Simulation summary

crystal  space group  case  functional  remark  result  expt.
cuprous chromite  Cmcm  -  DD-PBE0  -  computed largest energy gap near the Fermi level 2.523 eV; computed gap between the highest occupied and lowest unoccupied levels 2.523 eV; maximum atom-resolved spin moment 2.772 Bohr magnetons  CuCrO2 (R-3m): band gap = 3.2 eV, ordered moment = 2.8 μB (for Cr, give or take 0.2, the largest moment of an elliptical helix, at 5 K, by neutron diffraction, on a single crystal)
ordered ZnGeTe0.25Se0.75  P3m1  -  vdW-DF3-opt2  -  average DOS within approximately ±0.4 eV of the Fermi level 0.358 states/eV per atom  -
Cs2AuMnBr6  I4/mmm  -  DFT (r2SCAN)  -  V/N 33.8 Å3/atom  -
RuIr3  P63/mmc  (0001)-oriented surface, 10.9 Å thin film  MACE-MPA-0 (machine-learned potential)  -  surface energy 2.42 J/m^2  -
ordered Ta0.5Nb0.5As  Imm2  V_As^{×} defect (next to 2 Nb and 4 Ta), 36-atom supercell at -2.4% (001) epitaxial strain ({001} in tetragonal indexing), pure-element chemical potentials  optB86b-vdW  doubtful: it includes the strain energy of another functional's geometry  formation enthalpy 3.75 eV  -
AgTaSe3  Cmcm  -  MS-PBEl  doubtful: it includes the strain energy of another functional's geometry  ΔEf -0.45 eV per atom  -
L12 NbRh3  -  (311)-oriented surface, 3.5 Å thin film  hybrid DFT (HSE06)  -  E_vac − EF 4.25 eV  -
Ga12Al4AsN13P2  Pm  two solute atoms near each other  hybrid DFT (HSE06)  -  average DOS within approximately ±0.4 eV of the Fermi level 0.026 states/eV per atom  -
ordered CSi0.5Ge2.5  Pm  -  hybrid DFT (HSE06)  doubtful: it includes the strain energy of another functional's geometry  energy relative to the composition-weighted average of CSi3 and CGe3 in their Pmmn forms 2.275 meV/atom  -
TiNb7  I4/mmm  (100)-oriented surface, 4.6 Å thin film  r2SCAN+SOC  doubtful: it includes the strain energy of another functional's geometry  surface energy 2.17 J/m^2  -
AlB2-type TaB2  P6/mmm  Hf substituting for Ta, 1 in 8  LAK  -  average DOS within approximately ±0.4 eV of the Fermi level 0.293 states/eV per atom  -
Ir8Pt  I4/mmm  -  MACE-MPA-0 (machine-learned potential)  -  c44 222.6 GPa; Voigt-Reuss-Hill Poisson ratio ν_VRH 0.291; longitudinal wave velocity of the polycrystalline aggregate 5.525 km/s; speed of sound (shear waves, polycrystal) 2.998 km/s; elastic Debye temperature θD 408.9 K  -
CsSnBi  P63mc  (11-20) surface, 9.2 Å film  vdW-DF-C09  -  electron affinity 2.86 eV  -
silver arsenate  R3c  Na_Ag defect, 1 of 12 replaced  vdW-DF-cx  -  computed largest energy gap near the Fermi level 0.256 eV; computed gap between the highest occupied and lowest unoccupied levels 0.256 eV  undoped Ag3AsO4 (P-43n): band gap = 1.55 eV (powder, diffuse reflectance)
NaSi3Ge3  Cmc21  -  MACE-MPA-0 (machine-learned potential)  doubtful: it relaxed to a cell whose proportions differ from the given one's by over 8%  ΔEf 0.01 eV per atom  -
Ca2YAl9  R-3m  neutral Ca-on-Al antisite (site 2 of 3), 48-atom cell, from the pure elements  hybrid DFT (HSE06)  doubtful: it includes the strain energy of another functional's geometry  formation enthalpy 1.22 eV  -
AgTeF6  Fm-3m  (001)-oriented surface, 8.6 Å thin film  DFT (r2SCAN)  -  mean nearest-neighbor separation 2.013 Å; height difference between the highest and lowest nuclei in the film 8.231 Å; shortest interatomic contact 1.901 Å  -
Sc4Ir2Pt  R-3m  (10-11)-oriented surface, 7.7 Å thin film  DFT (PBEsol)  -  E_vac − EF 2.96 eV  -
WCo2Ni  I4/mmm  (100) surface, 9.0 Å film  DFT (r2SCAN)  -  average DOS within approximately ±0.2 eV of the Fermi level 1.306 states/eV per atom  -
Ga8N2As3PSb2  C2  -  hybrid DFT (HSE06)  -  ΔEf -0.30 eV per atom  -
Cu6InSi  Pmm2  -  HISS  -  average DOS within approximately ±0.4 eV of the Fermi level 0.216 states/eV per atom  -
K3Na3As2PH3  R3  -  DFT (PBEsol)  -  longitudinal wave velocity of the polycrystalline aggregate 3.668 km/s; speed of sound (shear waves, polycrystal) 2.012 km/s; elastic Debye temperature θD 233.4 K  -
ScAuAg  I4mm  (110)-oriented surface, 5.0 Å thin film  DFT (r2SCAN)  -  E_vac − EF 3.89 eV  -
cadmium metasilicate  R-3  -  hybrid DFT (HSE06)  -  computed band gap Eg 4.15 eV  CdSiO3 (P21/c): band gap = 5.1 eV (powder, 10 K, synchrotron UV-VUV luminescence excitation edge)